Simulation summary

ordered Mg0.75Zn0.25O in Pmmm, #47, -1.2% biaxial strain in the (001) plane
functional: PET-OMAD-S (machine-learned potential)
atomic volume: 9.3 Å^3/atom

L11 AuCu
functional: r2SCAN+SOC
atomic volume: 14.7 Å^3/atom
expt.: AuCu (P4/mmm): volume 14.39 Å³/atom (diffraction)

MgSc2Zn in Fm-3m
functional: MS-PBEl
atomic volume: 21.0 Å^3/atom

Sn2Ge3SeTe4 in R3m, -1.6% biaxial strain in the (11-20) plane
functional: rVV10
atomic volume: 29.5 Å^3/atom

cubic barium fluoride
functional: DFT (r2SCAN)
atomic volume: 19.7 Å^3/atom
expt.: volume 19.86 Å³/atom (diffraction)

AsGaIn2PSb in Cm, #8
functional: DFT-PBEsol
atomic volume: 27.2 Å^3/atom

potassium hexafluoroplatinate(V) in R-3, #148
functional: DFT (r2SCAN)
atomic volume: 14.3 Å^3/atom

germanium selenide in I4/m, #87
functional: DFT (LDA)
atomic volume: 25.9 Å^3/atom
expt.: GeSe (Pnma): volume 22.57 Å³/atom (diffraction)

CdZnPb2SbP3 in P1, at 8 GPa
functional: DFT (LDA)
atomic volume: 23.4 Å^3/atom

CdSn4Te5 in I4, #79
functional: SevenNet-l3i5 (machine-learned potential)
atomic volume: 32.2 Å^3/atom

In3AlN2As2 in R3m
functional: DFT (r2SCAN)
atomic volume: 20.2 Å^3/atom

MoTe6V2 in C2/m, #12
functional: r2SCAN+rVV10
atomic volume: 25.3 Å^3/atom

Cu5Pd in Cmmm, #65
functional: HISS
atomic volume: 12.5 Å^3/atom

BaSr2Cu in P4mm
functional: PET-OMAD-S (machine-learned potential)
atomic volume: 39.3 Å^3/atom

Ca2Ta2O7 in Fd-3m, -3% uniaxial strain along [111]
functional: hybrid DFT (HSE06)
atomic volume: 12.7 Å^3/atom
expt.: unstrained Ca2Ta2O7 (Fd-3m): volume 12.67 Å³/atom (diffraction)

wurtzite cadmium sulphide, -1% uniaxial strain along [1-100]
functional: DFT (r2SCAN)
atomic volume: 25.4 Å^3/atom
expt.: unstrained CdS (P63mc): volume 25.12 Å³/atom (diffraction)

CuAgZn2 in Fm-3m
functional: WC
atomic volume: 13.9 Å^3/atom

ordered LiMg0.5Zn0.5 in Fm-3m, #225
functional: DFT (r2SCAN)
atomic volume: 16.6 Å^3/atom

Pd3PtSi4Ti2Zr2 in Fmm2, #42
functional: DFT (r2SCAN)
atomic volume: 17.7 Å^3/atom

germanium diselenide in P42/mnm, #136
functional: DFT (r2SCAN)
atomic volume: 23.8 Å^3/atom

BaCdCu2P2 in P-3m1
functional: DFT-PBEsol
atomic volume: 18.7 Å^3/atom

C-type lutetium pyrosilicate, +1.5% biaxial strain in the (100) plane
functional: DFT (r2SCAN)
atomic volume: 12.8 Å^3/atom
expt.: unstrained Lu2Si2O7 (C2/m): volume 12.51 Å³/atom (293 K, diffraction)

wurtzite Si0.5Ge0.5 in P63mc, #186, at 6 GPa
functional: SevenNet-0 (machine-learned potential)
atomic volume: 20.7 Å^3/atom

F6InY in Fm-3m, #225
functional: hybrid DFT (HSE06)
atomic volume: 19.2 Å^3/atom